zirconium sulfide (ZrS₂) (R3̄m, #166), -1.5% isotropic strain within the (0001) plane
functional: MACE-MPA-0+D3(BJ) (machine-learned potential)
volume: 22.2 Å³/atom

ordered Ba₀.₂Sr₀.₄Ca₀.₄Te (C2/m, #12)
functional: PBEsol+D3
volume: 34.6 Å³/atom

SrCd2F6 (P-31m)
functional: DFT (LDA)
volume: 15.6 Å³/atom

AuInI4 (I-4)
functional: DFT-r2SCAN
volume: 41.9 Å³/atom

ordered GaAlTe₂.₅Se₀.₅ (P1, #1)
functional: DFT-PBEsol
volume: 30.2 Å³/atom

TiSiC₂ (R3m, #160)
functional: DFT-r2SCAN
volume: 11.7 Å³/atom

yttrium copper silver carbide (Y₂CuAgC) (P4/mmm, #123)
functional: MS-PBEl
volume: 19.1 Å³/atom

beta-BaZrF₆
functional: SevenNet-l3i5+D3(BJ) (machine-learned potential)
volume: 15.4 Å³/atom
expt.: volume 15.02 Å³/atom (293 K, diffraction)

Ba2As (Fm-3m)
functional: r2SCAN-L
volume: 39.9 Å³/atom
expt.: Ba2As (I4/mmm): volume 38.07 Å³/atom (diffraction)

BaAu₂BP (I4mm, #107)
functional: DFT-r2SCAN
volume: 22.9 Å³/atom

platinum aluminum silicide (PtAl₄Si) (R3̄m, #166)
functional: DFT-r2SCAN
volume: 17.5 Å³/atom

Zr2WMo3N6 (P312)
functional: optB86b-vdW
volume: 10.7 Å³/atom

tin oxide (Sn₂O₃) (C2/m, #12)
functional: rVV10
volume: 16.1 Å³/atom

intermetallic AlLaAgIn (F4̄3m, #216)
functional: DFT-PBEsol
volume: 22.8 Å³/atom

MgYNiCu (F-43m)
functional: DFT-r2SCAN
volume: 17.4 Å³/atom

intermetallic TiMoPt₆ (P4/mmm, #123)
functional: DFT-PBEsol
volume: 15.0 Å³/atom

ordered NiSn₀.₅Ge₁.₅ (Pn3̄m, #224)
functional: MACE-MPA-0 (machine-learned potential)
volume: 17.3 Å³/atom

HfMoS₂Te₂ (P6̄m2, #187)
functional: DFT (LDA)
volume: 21.9 Å³/atom

L12 ZrRh₃, +1.2% isotropic strain within the (111) plane
functional: DFT-r2SCAN
volume: 15.4 Å³/atom
expt.: unstrained ZrRh3 (Pm-3m): volume 15.14 Å³/atom (diffraction)

ordered Mg₀.₂₅Cd₀.₇₅Te₀.₇₅Se₀.₂₅ (Pm, #6)
functional: DFT (LDA)
volume: 31.6 Å³/atom

ordered In₀.₂₅Ga₀.₂₅Al₀.₅Sb₀.₇₅As₀.₂₅ (Cm, #8)
functional: PET-OMat-S (machine-learned potential)
volume: 29.8 Å³/atom

In4NAs3 (P3m1)
functional: DFT (LDA)
volume: 24.3 Å³/atom

W2CSi (Pmc21)
functional: DFT-r2SCAN
volume: 12.6 Å³/atom

SrNiSnGe2 (I4mm)
functional: BEEF-vdW
volume: 21.9 Å³/atom